Simulation summary

KCd₂InSe₄ [I4̄2m], biaxially strained by +1% in the (001) plane
functional: r2SCAN meta-GGA
softest optical mode frequency at q = 0 (negative if unstable): 42.12 cm-1

Cs₂Au₂ZnHgTe₄ [C222]
functional: WC
electron effective mass m*: 0.29 m_0

vacancy-ordered double perovskite rubidium hexachlorostannate, +2% uniaxial strain parallel to [001]
functional: HSE06 hybrid DFT
calculated band gap: 3.84 eV
experiment: unstrained Rb2SnCl6 (Fm-3m): optical gap = 4.42 eV (powder, diffuse reflectance)

ordered Hg₀.₅Mg₀.₅Se [Pmc2₁], biaxially strained by +3.6% in the (001) plane
functional: MS2
cell volume per atom: 28.7 Å3/atom

K2HgGeSe4 [I-42m]
functional: DFT (PBEsol)
remark: doubtful
directionally averaged hole effective mass (harmonic mean): 0.997 m_0

ScAlSn [I4/mmm]
functional: DFT (PBEsol)
direction-averaged ωp: 3.643 eV
bare in-plane plasma frequency ωp,ab: 3.596 eV
Drude plasma energy ħω_p along the c axis: 3.736 eV
directionally averaged resistivity–mean free path product: 18.26 10⁻¹⁶ Ω m²
basal-plane ρλ: 19.35 10⁻¹⁶ Ω m²
out-of-plane (c-axis) ρλ product: 16.41 10⁻¹⁶ Ω m²

NaYOsH₆ [F4̄3m]
functional: HSE06 hybrid DFT
ΔHf: -0.60 eV per atom

Sc₂H₂O₂SeS [Pm]
functional: DFT-LDA
remark: doubtful
directionally averaged hole effective mass (harmonic mean): 0.690 m_0